- WMo₂SnTe₈, sheet, in-plane uniaxial ε = +0.75%, ⊥ shortest lattice translation: PBE+D3(BJ) (remark: doubtful) E_vac − EF 4.55 eV
- VMoS₂Se₂ (P6̄m2), under 4.5 GPa: PBE+D3(BJ) net magnetic moment μ 0.13 μB per atom
- LiNbO3-type zinc metastannate (R3c): DFT-r2SCAN hole effective mass (harmonic mean over directions) 2.283 m_0
- wurtzite zinc sulfide (P6₃mc), uniaxially strained by -1% along [112̄0]: DFT (LDA) elastic strain energy 0.562 meV per atom, uniaxial normal stress (compression negative) -0.961 GPa
- HfMoN₂ (P6̄m2): DFT-r2SCAN average DOS within approximately ±0.2 eV of the Fermi level 0.242 states/eV per atom, average electron speed at the Fermi level 2.396 10⁵ m/s
- MgZnO2 (Cm): HSE06@PBE calculated E_gap 3.58 eV [experimental value: Mg0.5Zn0.5O (alloy): band gap 4.5 eV (film)]
- MgCdZn₂Te₄ (Pm): DFT-PBE hole effective mass (harmonic mean over directions) 0.253 m_0
- ordered In₀.₅Ga₀.₅S, sheet, under an in-plane biaxial strain of -0.5%: DFT-PBEsol (remark: doubtful) electron affinity χ 4.44 eV
- LaTaP₂Br₂ (R3̄m): rev-vdW-DF2 (remark: doubtful: it relaxed to a cell whose proportions differ from the given one's by over 8%) average DOS within approximately ±0.2 eV of the Fermi level 0.548 states/eV per atom
- Ag2AuSn (Pm): MACE-MPA-0 (machine-learned potential) lowest zone-centre optic mode frequency (negative when imaginary) 40.66 cm⁻¹
- MnGa4 (Im-3m), -2% uniaxial strain along [110]: DFT-PBE volume per atom 17.5 A^3/atom
- ZrTi2SnTe8 (C2/m): PBE+D3(BJ) shortest Sn–X distance (X in the first shell) 2.935 Å, largest Sn–ligand distance in the first coordination shell 2.967 Å
- ε-iron monosilicide, ε_biax = +0.5% in the (111) plane: DFT-PBE elastic strain energy 0.762 meV per atom, mean in-plane stress σ∥ (positive = tensile) 2.279 GPa
- MgCdZn₂S₄ (P3m1): DFT-PBEsol volume per atom 21.3 A^3/atom
- Se (selenium) (P3₁21): PET-MAD-S 1.6+D3(BJ) (machine-learned potential) (remark: doubtful: it relaxed to a cell whose proportions differ from the given one's by over 8%) elastic stiffness coefficient c44 15.00 GPa, ν_VRH 0.245 [experimental value: C44 14.9 GPa (hexagonal, single crystal, 300 K), Poisson's ratio 0.27]
- cuprite cuprous oxide: PBE+U volume per atom 13.1 A^3/atom [experimental value: volume 12.96 Å³/atom (diffraction)]
- L10 TiGa (P4/mmm), ε_biax = -2.4% in the (001) plane: DFT-PBEsol (remark: doubtful) perpendicular strain ε⊥ along the (001) normal 2.372 %
- α-Bi₂SeO₅, uniaxially strained by +1% along [001]: PBE+D3(BJ) average electron effective mass 0.62 m_0
- Ru11Ni (Pmm2): DFT-r2SCAN average DOS within approximately ±0.4 eV of the Fermi level 0.877 states/eV per atom
- Ti₂PdPt (Pmm2): MACE-MPA-0 (machine-learned potential) B0 168 GPa
- Sr₂MgReO₆ (Fm3̄m), under 20 GPa: DFT-PBE lattice parameter a 7.668 Å, ρ 7.096 g/cm3, ⟨dNN⟩ 2.062 Å, shortest Re–X distance (X in the first shell) 1.895 Å, largest Re–ligand distance in the first coordination shell 1.895 Å, (V − V0)/V0 -11.02 %
- ordered Ge₀.₅Sn₀.₅Se₂, sheet: DFT-HSE06 calculated direct gap Eg,dir 0.992 eV
- AgAsO2 (C2): DFT-PBEsol (remark: without LO-TO splitting) maximum zone-center phonon frequency (no LO-TO splitting) 741 cm⁻¹
- Ga2AlP3 (Imm2), +4.5% shear strain between [001] and [100]: DFT (LDA) elastic strain energy 8.374 meV per atom, τ 2.981 GPa